crystal, symmetry, case, method, result, experimental value
Co-Pt-Ni compound CoPt2Ni, P-1, -, PBEsol, density of states within about 0.4 eV of the Fermi level 1.265 states/eV per atom; spin polarisation near the Fermi level -59.26 %; largest spin moment on one atom 1.908 μB, -
TaB2 (tantalum boride), P63/mmc, -, HSE06, density of states within about 0.4 eV of the Fermi level 0.082 states/eV per atom; shear modulus (Hill average) 256.5 GPa; Young's modulus (Hill average) 599.9 GPa; elastic constant C11 606.9 GPa; elastic constant C12 134.8 GPa; elastic constant C13 136.1 GPa, "TaB2 (P6/mmm): shear modulus 228 GPa (powder), Young's modulus 551 GPa (powder)"
Re9C2N, P-62m, -, PBEsol, density of states within about 0.4 eV of the Fermi level 0.420 states/eV per atom; shear modulus (Hill average) 253.4 GPa; Young's modulus (Hill average) 632.6 GPa; highest zone-centre vibration of the computed cell 675.2 cm⁻¹; energy of mixing from Re3N and Re3C in the P-6m2 structure -8.237 meV/atom; Poisson's ratio (Hill average) 0.248, -
Sc-Co-Ni-Zn compound Sc6CoNi3Zn2, I4mm, -, PBEsol, density of states within about 0.4 eV of the Fermi level 0.695 states/eV per atom, -
MnPt2Ni2, C2/m, -, LDA, density of states within about 0.4 eV of the Fermi level 1.620 states/eV per atom; spin polarisation near the Fermi level -3.36 %; largest spin moment on one atom 2.684 μB, -
CdPbGePAs, P1, -, LDA, density of states within about 0.4 eV of the Fermi level 0.147 states/eV per atom, -
Y3AsS2, P-3m1, -, HSE06, density of states within about 0.4 eV of the Fermi level 0.322 states/eV per atom, -
Pt-Ga compound Pt3Ga, R-3m, -, r²SCAN, density of states within about 0.4 eV of the Fermi level 0.571 states/eV per atom; highest zone-centre vibration of the computed cell 204.1 cm⁻¹, -
TaWMo2S8, P3m1, on the lattice of TaWV2S8, SCAN+rVV10, density of states within about 0.4 eV of the Fermi level 0.176 states/eV per atom, -
Mg-Ag-Pd-Sn compound Mg4Ag5PdSn2, Cm, -, PBEsol, density of states within about 0.4 eV of the Fermi level 0.240 states/eV per atom; shear modulus (Hill average) 24.33 GPa; Young's modulus (Hill average) 66.42 GPa; highest zone-centre vibration of the computed cell 245.4 cm⁻¹; Poisson's ratio (Hill average) 0.365; longitudinal speed of sound in a polycrystal 3.902 km/s, -
Sc-Au-Cu-Ag compound Sc2Au2CuAg, I4/mmm, -, HISS, density of states within about 0.4 eV of the Fermi level 0.270 states/eV per atom, -
Nb-Ta-V compound Nb2TaV3, R-3m, -, PBEsol, density of states within about 0.4 eV of the Fermi level 1.208 states/eV per atom; shear modulus (Hill average) 43.57 GPa; Young's modulus (Hill average) 121.7 GPa; highest zone-centre vibration of the computed cell 354.4 cm⁻¹; energy of mixing from NbV2 and NbTa2 in the Fd-3m structure 11.03 meV/atom; Poisson's ratio (Hill average) 0.397, -